First-principles data

r²SCAN predicts that Ag5 Ir1 Sc6 [Immm] has an a-axis length of 4.761 Å, a b-axis length of 6.797 Å and a c-axis lattice parameter of 14.32 Å.
r²SCAN predicts that In_Zn (next to 4 S) in S2 Se1 Zn3 [I-4m2] (1 of 15 replaced) has an a-axis length of 3.919 Å, a c-axis lattice parameter of 16.57 Å, a ⟨d_NN⟩ (dopant site, 4-fold coordination) of 2.642 Å and a change in average atomic volume of 3.043 %.
r²SCAN gives K substituting for Sr (8-fold site) in SrHfO3 [Cmcm] (1 in 8) an a-axis length of 8.155 Å, a b-axis length of 8.242 Å, a c-axis lattice parameter of 8.189 Å, a ⟨d_NN⟩ (dopant site, 8-fold coordination) of 2.867 Å and a change in average atomic volume of 0.582 %.
HSE06+D3 gives Br6 Cd2 Sn1 [C2/m] an a-axis length of 17.49 Å, a b-axis length of 4.112 Å, a c-axis lattice parameter of 8.152 Å, a mass per unit volume of 4.741 g/cm3, a mean nearest-neighbor separation of 2.811 Å and a conventional unit cell angle β of 100.5 degrees.
r²SCAN predicts that Ga1 Si1 Sr1 [I41md] has an a-axis length of 4.393 Å and a c-axis lattice parameter of 14.67 Å.
r²SCAN gives Ag2 Mg1 Se4 Sn1 [I-42m] an a-axis length of 5.940 Å and a c-axis lattice parameter of 12.43 Å.
r²SCAN gives Fe2TiO5 [C2/c] an a-axis length of 10.12 Å, a b-axis length of 5.001 Å and a c-axis lattice parameter of 7.022 Å.
r²SCAN gives I_Se in Se4 Ti5 [I4/m] (1 of 12 replaced) an a-axis length of 9.733 Å, a c-axis lattice parameter of 3.504 Å, a ⟨d_NN⟩ (dopant site, 6-fold coordination) of 2.790 Å and a change in average atomic volume of 1.287 %.
r²SCAN predicts that Cu1 Hf1 Zr2 [P4/mmm] has an a-axis length of 3.171 Å and a c-axis lattice parameter of 7.949 Å.
r²SCAN predicts that ZrPdGe [Pnma] has an a-axis length of 6.712 Å, a b-axis length of 3.960 Å, a c-axis lattice parameter of 7.737 Å, a mass per unit volume of 8.731 g/cm3, a mean nearest-neighbor separation of 2.622 Å and an average distance between Zr and its 15 nearest neighbours of 3.109 Å. In the lab, it shows a = 6.677, b = 3.954, c = 7.702 Å (quoted from experiment, on the paper's own axes).
r²SCAN predicts that Pd_Pt (site 1 of 2) in D024 TiPt3 (1 of 24 replaced) has an a-axis length of 5.549 Å, a c-axis lattice parameter of 9.036 Å, a ⟨d_NN⟩ (dopant site, 12-fold coordination) of 2.770 Å and a change in average atomic volume of -0.105 %.
r²SCAN predicts that Nb substituting for Ta in TaIrSi [Pnma] (1 in 8) has an a-axis length of 6.403 Å, a b-axis length of 3.783 Å, a c-axis lattice parameter of 7.276 Å, a ⟨d_NN⟩ (dopant site, 15-fold coordination) of 2.952 Å and a change in average atomic volume of 0.105 %.
r²SCAN predicts that As_S (site 1 of 3) in a sheet of Hf2 Pt2 S3 Se5 (1 of 9 replaced) has an a-axis length of 7.378 Å, a b-axis length of 12.28 Å, a vertical distance between the top and bottom atoms of 3.202 Å, a ⟨d_NN⟩ (dopant site, 3-fold coordination) of 2.626 Å and an areal strain based on area per atom of 0.621 %.
r²SCAN predicts that Sn_Sc in AlB2-type ScB2 (1 of 8 replaced) has an a-axis length of 3.133 Å, a c-axis lattice parameter of 3.564 Å, a ⟨d_NN⟩ (dopant site, 12-fold coordination) of 2.591 Å and a change in average atomic volume of 0.471 %.
r²SCAN gives Sr_Ba in Ba2 Li1 O6 Ru1 [Fm-3m] (1 of 8 replaced) an a-axis length of 8.030 Å, a ⟨d_NN⟩ (dopant site, 12-fold coordination) of 2.805 Å and a change in average atomic volume of -1.153 %.
r²SCAN predicts that La3CuSnS7 [P63] has an a-axis length of 10.34 Å and a c-axis lattice parameter of 6.134 Å. Experimentally, it has a = 10.317 Å (hexagonal).
HSE06 predicts that BeCdO2 [I-42d] has an a-axis length of 4.624 Å, a c-axis lattice parameter of 7.748 Å, a mass per unit volume of 6.151 g/cm3, a mean nearest-neighbor separation of 1.799 Å and a shortest interatomic distance of 1.664 Å.
r²SCAN gives HgGeTe [P3m1] an a-axis length of 4.221 Å and a c-axis lattice parameter of 5.662 Å.
r²SCAN gives Al1 O6 Ta2 [P42/mnm] an a-axis length of 4.632 Å, a c-axis lattice parameter of 8.968 Å, a mass per unit volume of 8.367 g/cm3, a mean nearest-neighbor separation of 1.924 Å and a shortest interatomic distance of 1.876 Å.
HSE06 gives MgCd2Zn4Te7 [R3m] an a-axis length of 4.451 Å and a c-axis lattice parameter of 76.95 Å.
PBEsol predicts that Si_Mn in B2 Mn1 [P6/mmm] (1 of 8 replaced) (remark: not the ground state) has an a-axis length of 2.968 Å, a c-axis lattice parameter of 2.931 Å, a ⟨d_NN⟩ (dopant site, 12-fold coordination) of 2.235 Å and a change in average atomic volume of 1.670 %.
PBEsol gives Mn1 Pr1 Si1 [P4/nmm] an a-axis length of 3.923 Å, a c-axis lattice parameter of 6.998 Å, a mass per unit volume of 6.904 g/cm3, a mean nearest-neighbor separation of 2.568 Å and a shortest interatomic distance of 2.374 Å. As measured, it has a = 4.124 Å.
r²SCAN predicts that Mo_Co in chi-WCo3 (1 of 18 replaced) has an a-axis length of 5.099 Å, a c-axis lattice parameter of 4.135 Å, a ⟨d_NN⟩ (dopant site, 12-fold coordination) of 2.588 Å and a change in average atomic volume of 2.415 %.
PBEsol gives Zn_Cd in Cd1 Cs2 F6 Ni1 [Fm-3m] (1 of 4 replaced) (remark: not the ground state) an a-axis length of 8.535 Å, a ⟨d_NN⟩ (dopant site, 6-fold coordination) of 2.117 Å and a change in average atomic volume of -1.861 %.
r²SCAN gives CaCoNi2Ga4 [R-3m] an a-axis length of 4.004 Å, a c-axis lattice parameter of 26.96 Å, a mass per unit volume of 6.594 g/cm3, a mean nearest-neighbor separation of 2.521 Å and a shortest interatomic distance of 2.420 Å.
PBEsol gives ordered Ge0.875Si0.125 [Pm] an a-axis length of 6.873 Å, a b-axis length of 3.980 Å and a c-axis lattice parameter of 13.09 Å.
HSE06 predicts that Be1 Hg1 S4 Zn2 [R3m] has an a-axis length of 3.801 Å, a c-axis lattice parameter of 38.06 Å, a mass per unit volume of 4.902 g/cm3, a mean nearest-neighbor separation of 2.275 Å and a shortest interatomic distance of 2.072 Å.
r²SCAN predicts that Rb2AgAsS4 [P-1] has an a-axis length of 6.790 Å, a b-axis length of 7.038 Å and a c-axis lattice parameter of 11.09 Å.
r²SCAN predicts that Ag_Rh (site 1 of 5) in Fe1 Ir3 Rh12 [P4/mmm] (8.33% Ag doping) has an a-axis length of 3.825 Å, a c-axis lattice parameter of 15.25 Å, a ⟨d_NN⟩ (dopant site, 12-fold coordination) of 2.726 Å and a change in average atomic volume of 1.430 %.
r²SCAN predicts that Li_Mg in Mg1 O2 [Pa-3] (1 of 16 replaced) has an a-axis length of 4.833 Å, a ⟨d_NN⟩ (dopant site, 6-fold coordination) of 2.105 Å and a change in average atomic volume of -0.064 %.
r2SCAN+D3(BJ) gives Ga_Sb (site 2 of 3) in Sb1 Te1 [P-3m1] (5.56% Ga doping) an a-axis length of 4.271 Å, a c-axis lattice parameter of 24.05 Å, a ⟨d_NN⟩ (dopant site, 6-fold coordination) of 2.935 Å and a change in average atomic volume of -1.502 %.
r²SCAN predicts that MgHg4Te5 [Cm] has an a-axis length of 15.36 Å, a b-axis length of 4.650 Å and a c-axis lattice parameter of 11.33 Å.